{"compound": "erbium monosulfide (ErS)", "space_group": "F-43m, No. 216", "system": "-2.25% (001) biaxial strain", "method": "PBE", "density [g/cm³]": 5.567, "mean distance to the nearest neighbour [Å]": 2.685, "shortest distance from Er to its first shell of neighbours [Å]": 2.685, "longest distance from Er to its first shell of neighbours [Å]": 2.685, "strain normal to the (001) plane [%]": 3.311, "measured": "unstrained ErS (Fm-3m): density = 8.38 g/cm³"}
{"compound": "PdNiLi4As4", "space_group": "C2/m, No. 12", "system": "+1% equibiaxial strain in (001), other strain components zero", "method": "PBEsol", "mean distance to the nearest neighbour [Å]": 2.528, "shortest distance from Ni to its first shell of neighbours [Å]": 2.378, "longest distance from Ni to its first shell of neighbours [Å]": 2.771}
{"compound": "TaTi", "space_group": "Cmmm, No. 65", "method": "PBEsol", "formation energy [eV per atom]": 0.06}
{"compound": "cubic sodium tetrathiophosphate", "system": "+4.5% strain along [111], no Poisson relaxation", "method": "HSE06@PBE", "calculated smallest direct gap [eV]": 3.356, "measured": "unstrained Na3PS4 (P-421c): band gap = 4.05 eV (powder, UV-vis diffuse reflectance)"}
{"compound": "hexagonal gadolinium sesquioxide", "space_group": "P-3m1, No. 164", "method": "PBEsol", "largest spin moment on one atom [μB]": 6.778, "energy relative to the C2/m structure [meV/atom]": 6.71}
{"compound": "CrV3O8", "space_group": "Cmmm, No. 65", "system": "+1.5% equibiaxial strain in (001), other strain components zero", "method": "PBEsol", "density of states within about 0.4 eV of the Fermi level [states/eV per atom]": 0.465, "spin polarisation near the Fermi level [%]": 67.47, "largest spin moment on one atom [μB]": 2.041, "energy relative to the unstrained cell [meV/atom]": 6.922, "mean in-plane stress, positive in tension [GPa]": 7.414}
{"compound": "Zn5Mg3S8", "space_group": "Pm, No. 6", "method": "r2SCAN", "hole mass (harmonic mean over directions) [m_e]": 0.539}
{"compound": "Ni6CoFe7", "space_group": "P4/mmm, No. 123", "system": "under uniaxial strain of +2.4% in the [001] direction", "method": "MEAM (force field)", "volume [Å³ per atom]": 11.6}
{"compound": "Au3Ni5", "space_group": "I4/mmm, No. 139", "system": "-3% equibiaxial strain in (110), other strain components zero", "method": "SevenNet-0 (machine-learned potential)", "energy relative to the unstrained cell [meV/atom]": 34.12, "mean in-plane stress, positive in tension [GPa]": -14.44}
{"compound": "TaWCo4", "space_group": "F-43m", "method": "PBEsol", "volume [Å³ per atom]": 11.9}
{"compound": "2H-carborundum", "space_group": "P63mc, No. 186", "method": "optB88-vdW", "volume [Å³ per atom]": 10.5, "measured": "volume = 10.34 Å³/atom (diffraction)"}
{"compound": "Al3Cu3Ni2", "space_group": "P-6m2, No. 187", "method": "PBE", "formation energy [eV per atom]": -0.28}
{"compound": "HgLa2", "space_group": "P63/mmc, No. 194", "method": "PET-OMAD-S (machine-learned potential)", "remark": "doubtful: it relaxed to a cell whose proportions differ from the given one's by over 8%", "formation energy [eV per atom]": -0.48}
{"compound": "Ti3NbCo8", "space_group": "P-4m2", "system": "-1% uniaxial strain along [110]", "method": "PBEsol", "mean transverse strain [%]": 0.320}
{"compound": "Ge7SeTe6", "space_group": "R3, No. 146", "system": "-1.2% (0001) biaxial strain", "method": "r2SCAN", "volume [Å³ per atom]": 27.2}
{"compound": "SnInCu6", "space_group": "P4/mmm, No. 123", "system": "+0.5% (001) biaxial strain", "method": "PET-OMAD-S (machine-learned potential)", "energy relative to the unstrained cell [meV/atom]": 0.214, "mean in-plane stress, positive in tension [GPa]": 0.490}
{"compound": "Pd8In3Bi", "space_group": "P-6m2", "system": "on the lattice of Ni8In3Bi", "method": "PBE", "mean distance to the nearest neighbour [Å]": 2.554, "mean distance from the Pd site to its first shell of neighbours [Å]": 2.774}
{"compound": "SnGeSb4Te8", "system": "freestanding sheet, uniaxial strain εxx = +1%, x ∥ shortest lattice vector", "method": "PBE", "hole mass (harmonic mean over directions) [m_e]": 0.411, "energy relative to the unstrained cell [meV/atom]": 0.470, "uniaxial stress, positive in tension [N/m]": 0.777}
{"compound": "KB2C6", "space_group": "Amm2, No. 38", "system": "+1.5% strain along [010], no Poisson relaxation", "method": "SevenNet-0 (machine-learned potential)", "energy relative to the unstrained cell [meV/atom]": 3.748, "uniaxial stress, positive in tension [GPa]": 5.660}
{"compound": "ZnReTaSc", "space_group": "F-43m, No. 216", "method": "MACE-MPA-0 (machine-learned potential)", "lowest optical phonon at the zone centre (negative if imaginary) [cm⁻¹]": 124.7}
{"compound": "MgPb3O4", "space_group": "I4mm", "method": "rev-vdW-DF2", "remark": "doubtful", "lattice constant c [Å]": 9.616}
{"compound": "ZrMgN2", "space_group": "R-3m, No. 166", "method": "WC", "formation energy [eV per atom]": -1.74}
{"compound": "FeCrP2", "space_group": "P-3m1, No. 164", "method": "MACE-MPA-0 (machine-learned potential)", "lowest optical phonon at the zone centre (negative if imaginary) [cm⁻¹]": 185.4}
{"compound": "vacancy-ordered double perovskite cesium hexachloroplatinate(IV)", "space_group": "Fm-3m, No. 225", "method": "PBEsol", "mean electron effective mass [electron masses]": 0.83}